Computed values

We ran PBEsol on zinc-blende Si0.5Ge0.5 (-0.8% biaxial strain in the (001) plane) and found that its average volume per atom is 21.0 Å^3/atom. We ran PET-MAD-S 1.6 (machine-learned potential) on HfSrH6 (space group C2/m) and found that its average volume per atom is 9.0 Å^3/atom. When RuNbN2Br2 (space group P-6m2) is calculated with PBEsol, the average volume per atom is 17.1 Å^3/atom. When Cr3TaSi4 (space group R3) (+1% uniaxial strain along [0001]) is calculated with PBEsol, the average volume per atom is 12.9 Å^3/atom. We ran PBEsol+D3(BJ) on ordered InP0.5Sb0.5 (space group P-4m2) and found that its average volume per atom is 28.7 Å^3/atom. When GeSi2C2 (space group R3m) is calculated with LDA, the average volume per atom is 12.6 Å^3/atom. When Co2CdO3 (space group C2/m) (+1% biaxial strain in the (001) plane) is calculated with PBE, the average volume per atom is 10.8 Å^3/atom. When hafnium diselenide (space group P2_1/c) is calculated with PBE, the average volume per atom is 23.7 Å^3/atom. When alpha-SnO (space group P4/nmm) (-2.25% biaxial strain in the (001) plane) is calculated with PBE+D3, the average volume per atom is 18.1 Å^3/atom. Experiment gives unstrained SnO (P4/nmm) a volume of 17.46 Å³/atom (diffraction). When ordered Al0.5In0.5 (space group P-6m2) is calculated with PET-MAD-S 1.6 (machine-learned potential), the average volume per atom is 20.9 Å^3/atom. We ran AM05 on ordered Zn0.25Cd0.75Se (space group P-43m) and found that its average volume per atom is 26.7 Å^3/atom. We ran SevenNet-l3i5 (machine-learned potential) on CaLa2TiO6 (space group R-3) and found that its average volume per atom is 13.9 Å^3/atom. We ran EAM (force field) on NiCoMoTi (space group F-43m) and found that its average volume per atom is 14.1 Å^3/atom. When LMP (space group R-3) is calculated with PW91 (remark: not the ground state), the average volume per atom is 12.2 Å^3/atom. In experiments on LiMnPO4 (Pnma), the volume is 10.81 Å³/atom (diffraction). We ran SevenNet-0 (machine-learned potential) on KZn2 (space group Fd-3m) and found that its average volume per atom is 23.8 Å^3/atom. We ran PET-OMat-S (machine-learned potential) on cubic cesium lead tribromide (space group Pm-3m) and found that its average volume per atom is 43.3 Å^3/atom. When it is measured, the volume is 40.45 Å³/atom (diffraction).